First-principles data

[r2SCAN meta-GGA] β1-Cu3Al: density of states within about 0.2 eV of the Fermi level = 0.259 states/eV per atom, mean Fermi velocity = 12.24 10⁵ m/s
[r2SCAN meta-GGA] hexagonal ordered Sc0.625Al0.375N in P-6m2, ordered, space group P-6m2, 25% unlike pairs: calculated band gap = 1.6 eV
[GGA-PBE] rhombohedral ordered Si0.5Ge0.5 in R-3m, +2% uniaxial strain parallel to [11-20]: lowest optical phonon at the zone centre (negative if imaginary) = 75.62 cm⁻¹
[HSE06 hybrid DFT] ordered Sn0.5Si0.5S0.5Se1.5, two-dimensional crystal, ε_biax = +1.2% in plane: calculated smallest direct gap = 1.374 eV
[PBEsol+D3(BJ)] monoclinic ordered Cd0.75Zn0.25Se in Pm, +2.4% uniaxial deformation along [100], cell otherwise fixed: calculated band gap = 0.4 eV
[GGA-PBEsol] InGaAlP3 in Cm, +0.5% uniaxial strain along [010]: calculated band gap = 1.4 eV
[WC] rhombohedral ordered Mg0.5Zn0.5Se in R-3m (remark: doubtful: the gap is so narrow that the bands may be inverted): mean electron effective mass = 0.21 m_e
[HSE06@PBE] monoclinic ordered Ga0.25Al0.75As in Pm: calculated band gap = 1.8 eV; vs measured: Ga0.25Al0.75As (alloy, F-43m): band gap 2.0 eV (300 K, indirect, Schottky barrier photoresponse)
[DFT-LDA] orthorhombic GeTiO4 in Cmmm: calculated smallest direct gap = 1.268 eV
[GGA-PBEsol] orthorhombic WTiSi4 in Cmme: volume = 14 Å³/atom
[r2SCAN meta-GGA] CoNiO4, two-dimensional crystal, uniaxial strain of +2% parallel to the shortest primitive vector: ionization energy = 8.3 eV
[MACE-MPA-0 (machine-learned potential)] PbCaNb2O6 in P4/mmm: bulk modulus = 171 GPa
[PET-OMat-S+D3(BJ) (machine-learned potential)] orthorhombic lanthanum dititanate in Cmc21, -3.6% uniaxial strain parallel to [010]: volume = 12 Å³/atom; vs measured: unstrained La2Ti2O7 (P21): volume 12.65 Å³/atom (diffraction)
[DFT-LDA] wurtzite boron phosphide in P63mc, +0.5% equibiaxial strain in (0001): mean electron effective mass = 0.33 m_e; vs measured: unstrained BP (zincblende, F-43m): electron mass 0.67 m_e (300 K)
[GGA-PBE] orthorhombic yttrium orthoaluminate in Pnma (remark: doubtful): energy relative to the Pm-3m structure = -149.0 meV/atom
[r2SCAN meta-GGA] HfPtS2Se2, sheet, +3.2% biaxial strain in its plane: mean electron effective mass = 0.37 m_e